* Mn<sub>3</sub>Sn (space group Fm-3m, #225), ε_[001] = -4.5%, uniaxial: DFT (PBEsol) (remark: not the ground state; doubtful) electronic DOS in a window of about ±0.2 eV centered on the Fermi energy 0.716 states/eV per atom, mean carrier speed at the Fermi energy 1.843 10⁵ m/s, spin polarisation in the vicinity of the Fermi level 92.49 %, largest atomic spin magnetic moment 2.917 μB, magnetocrystalline anisotropy energy (positive for an easy axis) -0.029 meV/atom, MAE density (easy axis if positive) -0.362 MJ/m³; vs expt.: unstrained Mn3Sn (phase not stated): ordered moment = 3 μB (for Mn, approximate, non-collinear 120 degree order)
* AlFe<sub>14</sub>Si (space group Cmmm, #65): DFT (PBEsol) formation energy from the elements -0.12 eV/atom
* Hf2Zr2NbS10 (space group P3m1): r²SCAN+D3(BJ) formation energy from the elements -1.73 eV/atom
* C<sub>3</sub>HClTe<sub>3</sub> (space group P2<sub>1</sub>/c, #14), pressurized to 4 GPa: HSE06+D3(BJ) calculated lowest direct bandgap 1.351 eV, hole conductivity effective mass (directional harmonic mean) 1.234 m_0
* Eu<sub>3</sub>Mg<sub>4</sub>Y (space group P4/mmm, #123): hybrid DFT (HSE06) electronic DOS in a window of about ±0.2 eV centered on the Fermi energy 0.725 states/eV per atom, spin polarisation in the vicinity of the Fermi level 16.22 %, Voigt–Reuss–Hill shear modulus 15.50 GPa, VRH Young's modulus 38.29 GPa, C11 33.36 GPa, C12 19.76 GPa
* Co<sub>5</sub>Fe<sub>3</sub> (space group Cmmm, #65): MEAM (force field) volume 11.5 A^3/atom
* B4PAsSb2 (space group Amm2): DFT (PBEsol) electron effective mass m* 0.31 m_0
* Co<sub>2</sub>FeZr<sub>2</sub> (space group Immm, #71): DFT (r2SCAN) (remark: doubtful: it includes the strain energy of another functional's geometry) formation energy from the elements -0.18 eV/atom
* N<sub>2</sub>Zn<sub>3</sub> (space group Fmmm, #69), ε_[001] = -1.2%, uniaxial: DFT (PBEsol) (remark: doubtful: it relaxed to a cell whose proportions differ from the given one's by over 8%) calculated band gap E<sub>g</sub> 0.00 eV; vs expt.: N2Zn3 (anti-bixbyite, Ia-3): optical gap = 1.49 eV (direct; sputtered polycrystalline film with about 5 at.% oxygen, Tauc plot)
* Be<sub>2</sub>SSe<sub>4</sub>Zn<sub>3</sub> (space group R3m, #160): DFT (r2SCAN) volume 20.0 A^3/atom
* O<sub>4</sub>WZn (space group I4<sub>1</sub>/a, #88): DFT (PBEsol) electron effective mass m* 0.98 m_0
* Cs<sub>2</sub>LaO<sub>6</sub>Ru (space group Fm-3m, #225): BEEF-vdW electronic DOS in a window of about ±0.2 eV centered on the Fermi energy 0.673 states/eV per atom
* AlSr<sub>6</sub>Zn (space group Pmmm, #47): MACE-MPA-0 (machine-learned potential) total energy with respect to the I4/mmm-ordered phase 4.108 meV/atom
* Al<sub>5</sub>Co<sub>2</sub>NiRhRu (space group Amm2, #38): MACE-MPA-0 (machine-learned potential) lowest optical phonon frequency at Γ (imaginary shown as negative) 90.36 cm-1
* CGe<sub>13</sub> (space group Imm2, #44): PET-OMAD-S (machine-learned potential) (remark: without LO-TO splitting) top zone-centre optical mode 598 cm-1
* delafossite AgGaO<sub>2</sub> (space group R-3m, #166), ε_[0001] = +0.8%, uniaxial: hybrid DFT (HSE06) volume 12.1 A^3/atom; vs expt.: unstrained AgGaO2 (Pna21): volume = 13.59 Å³/atom (293 K, diffraction)